{"formula": "triclinic TaMo4Se10", "sg": "P1", "case": "under an applied pressure of 3 GPa", "xc": "r²SCAN+D3(BJ)", "density of states N(E) averaged over approximately E_F ± 0.4 eV [states/eV per atom]": 0.304}
{"formula": "IrS2", "sg": "P42/mnm", "lab value": "IrS2 (Pnma): formation enthalpy -33 kcal/mol (298 K)", "xc": "TM", "formation energy from the elements [eV/atom]": -0.20}
{"formula": "tetragonal VSi2", "sg": "I4/mmm", "lab value": "VSi2 (P6222): shear modulus 147.9 GPa (single crystal, Hill average of measured single-crystal elastic constants), Young's modulus 331 GPa", "xc": "GGA-PBEsol", "density of states N(E) averaged over approximately E_F ± 0.2 eV [states/eV per atom]": 0.398, "mean magnitude of the group velocity on the Fermi surface [10⁵ m/s]": 5.081, "G_VRH [GPa]": 136.7, "VRH Young's modulus [GPa]": 329.0, "elastic tensor component C11 [GPa]": 260.7, "elastic tensor component C12 [GPa]": 176.0}
{"formula": "Cu2CdSiS2Te2", "sg": "C2", "xc": "GGA-PBEsol", "electron effective mass [m_0]": 0.11}
{"formula": "tetragonal Pd12AuSn3", "sg": "P4/mmm", "case": "uniaxial strain ε = -1% along [001]", "xc": "r²SCAN", "a-axis length [Å]": 4.023, "unit-cell edge length c [Å]": 15.76, "ρ [g cm⁻³]": 11.91, "average nearest-neighbour interatomic distance [Å]": 2.798, "shortest Pd nearest-neighbour distance [Å]": 2.774, "distance from Pd to its farthest first-shell neighbor [Å]": 2.846}
{"formula": "monoclinic ordered InP0.375Sb0.625", "sg": "Cm", "case": "Cm site ordering, fraction of unlike pairs = 42%", "xc": "HSE06", "calculated minimum vertical band gap [eV]": 0.339}
{"formula": "triclinic C20Cl14N4", "sg": "P-1", "case": "under an applied pressure of 3 GPa", "xc": "HLE17", "calculated minimum vertical band gap [eV]": 1.474}
{"formula": "monoclinic Sr6TeS4Se", "sg": "C2/m", "case": "under an applied pressure of 2 GPa", "xc": "r²SCAN", "calculated VBM–CBM gap [eV]": 2.42}
{"formula": "monoclinic TlAg2AuS2", "sg": "C2/c", "xc": "GGA-PBEsol", "cell volume per atom [Å³ per atom]": 24.1}
{"formula": "GaBPAs", "sg": "R3m", "case": "+2.4% biaxial strain in the (0001) plane, other dimensions held", "xc": "DD-RSH-CAM", "calculated VBM–CBM gap [eV]": 1.46}
{"formula": "WMo6", "sg": "I4/mmm", "xc": "r²SCAN", "remark": "doubtful", "density of states N(E) averaged over approximately E_F ± 0.2 eV [states/eV per atom]": 0.509}
{"formula": "cubic SiH4", "sg": "I-43m", "lab value": "SiH4 (silane IV, monoclinic, P21/c): bulk modulus 7.3 GPa (polycrystal, 298 K, high-pressure phase, extrapolated to zero pressure from 12.6-23.5 GPa, K0' fixed at 4, high-pressure X-ray diffraction)", "xc": "rVV10", "bulk modulus B [GPa]": 6}
{"formula": "tetragonal MoRu4Cu", "sg": "I422", "xc": "HSE06", "remark": "doubtful: it includes the strain energy of another functional's geometry", "formation energy from the elements [eV/atom]": 0.47}
{"formula": "alpha-ThSi2-type LaSi2", "xc": "HISS", "density of states N(E) averaged over approximately E_F ± 0.2 eV [states/eV per atom]": 0.420}
{"formula": "rhombohedral Ga2Al5Sb7", "sg": "R3m", "case": "biaxially strained by +2% in the (0001) plane", "xc": "r²SCAN", "a-axis length [Å]": 4.452, "unit-cell edge length c [Å]": 74.03, "ρ [g cm⁻³]": 4.416, "average nearest-neighbour interatomic distance [Å]": 2.675, "shortest Ga nearest-neighbour distance [Å]": 2.658, "distance from Ga to its farthest first-shell neighbor [Å]": 2.706}
{"formula": "rhombohedral HgIn4Sb4S", "sg": "R3m", "xc": "SOGGA", "formation energy from the elements [eV/atom]": -0.05}
{"formula": "trigonal Sn3S2Se2Te2", "sg": "P3m1", "case": "P3m1 site ordering, fraction of unlike pairs = 0%", "xc": "r²SCAN-L", "remark": "doubtful: it includes the strain energy of another functional's geometry", "formation energy from the elements [eV/atom]": -0.30}
{"formula": "monoclinic In4Pd6SnPb", "sg": "C2/m", "xc": "PET-OMat-S (machine-learned potential)", "cell volume per atom [Å³ per atom]": 18.9}
{"formula": "Ta4IrCu3", "sg": "Pmmm", "case": "+0.75% uniaxial strain along [010]", "xc": "optB86b-vdW", "density of states N(E) averaged over approximately E_F ± 0.2 eV [states/eV per atom]": 0.751}
{"formula": "tetragonal Ba2IrO4", "sg": "I4/mmm", "case": "biaxially strained by +2% in the (001) plane", "xc": "MS-B86bl", "density of states N(E) averaged over approximately E_F ± 0.2 eV [states/eV per atom]": 0.603, "strain energy per atom [meV per atom]": 9.228, "⟨σ_∥⟩ (tension positive) [GPa]": 4.558}
{"formula": "tetragonal Li2CaGeSe4", "sg": "I-42m", "case": "in the Li2PbGeSe4 lattice", "xc": "mBEEF", "remark": "doubtful: it relaxed to a cell whose proportions differ from the given one's by over 8%", "calculated VBM–CBM gap [eV]": 2.12}
{"formula": "rutile-type SiO2", "lab value": "optical gap 8.75 eV (single crystal, 290 K, optical absorption threshold)", "xc": "GW (G₀W₀@PBEsol)", "calculated VBM–CBM gap [eV]": 8.18}
{"formula": "triclinic C5H3ClN2O2", "sg": "P1", "case": "under an applied pressure of 4 GPa", "lab value": "C5H3ClN2O2 (P1) at ambient pressure: volume 11.50 Å³/atom (100 K, diffraction)", "xc": "PET-MAD-S 1.6+D3(BJ) (machine-learned potential)", "cell volume per atom [Å³ per atom]": 9.5}
{"formula": "SrAgZn", "sg": "P-62m", "xc": "vdW-DF2", "remark": "doubtful: it relaxed to a cell whose proportions differ from the given one's by over 8%", "density of states N(E) averaged over approximately E_F ± 0.2 eV [states/eV per atom]": 0.624}